defect chalcopyrite ZnIn2Se4, +0.75% biaxial strain in the (001) plane / PBEsol (remark: doubtful) / static k value 11.6
cubic ordered Sn0.25Si0.75C in P-43m, no. 215, -0.8% uniaxial strain along [111] / LDA / static k value 11.4
trigonal ordered CdS0.5Se0.5 in P3m1, no. 156, +3% uniaxial strain along [0001] / PBE (remark: doubtful) / static k value 11.6
rock-salt AgCl in Fm-3m, no. 225 / r²SCAN+D4 / static k value 10.3; vs measured: static permittivity 12.3 (at 2 MHz)
monoclinic SiGeN2O in P21, no. 4, +1% biaxial strain in the (100) plane / PBEsol / static k value 6.8
α-quartz GeO2 in P3121 / PBEsol / static k value 6.4; vs measured: GeO2 (P42/mnm): static permittivity 14.5 (single crystal, in the basal plane, infrared reflectance)
rhombohedral ordered AlP0.5As0.5 in R3m, no. 160 / PBE / static k value 11.0
Si3CO8 in C2 / PBEsol / static k value 4.8
KLaO2 in R-3m / LDA / static k value 16.8
2H-ZnS, +1% uniaxial strain along [0001] / PBE / static k value 9.3; vs measured: unstrained ZnS (F-43m): static permittivity 8.9 (300 K, oscillator fit to infrared reflectivity)
OsPAs in Pmn21, at 2 GPa / PBE (remark: doubtful) / static k value 31.7
anatase-type SnO2 in I41/amd / PBEsol / static k value 9.6; vs measured: SnO2 (cassiterite, P42/mnm): static permittivity 14 (natural mineral, dielectric-liquid separation method)
tetragonal ordered GaP0.25As0.25Sb0.5 in I-4, no. 82 / LDA (remark: doubtful) / static k value 18.5
cubic ordered Al0.25Ga0.75P in P-43m, no. 215, +2.4% biaxial strain in the (001) plane / PBEsol (remark: doubtful) / static k value 12.5
orthorhombic Al2PCl in Pmn21, no. 31 / PBE / static k value 11.0
TiSiC2 in P3m1, +1% biaxial strain in the (0001) plane / PBEsol / static k value 19.6
hydrophilite (CaCl2) / PBEsol / static k value 7.2; vs measured: static permittivity 10.5 (deformed rutile)
Ta2S5 in Pmmn / PBEsol (remark: doubtful) / static k value 15.2
NaTaN2 in R-3m / PBEsol / static k value 392.0
monoclinic ordered Sc0.5Al0.5N in C2/m, no. 12, -1% uniaxial strain along [001] / PBEsol / static k value 38.6
tetragonal ScOCl in P4/nmm, no. 129 / r2SCAN / static k value 53.1
sinoite (Si2N2O), -1% uniaxial strain along [001] / PBE / static k value 6.2; vs measured: unstrained Si2N2O (Cmc21): static permittivity 4.8 (ceramic, at 10 GHz)
B2 CsBr, +2.4% biaxial strain in the (110) plane / PBEsol / static k value 8.8; vs measured: unstrained CsBr (Pm-3m): static permittivity 6.5 (298 K, at 2 MHz)
B8 BaO, +1% biaxial strain in the (0001) plane, other dimensions held / r2SCAN / static k value 25.7; vs measured: unstrained BaO (Fm-3m): static permittivity 34 (dielectric measurement up to radio frequencies)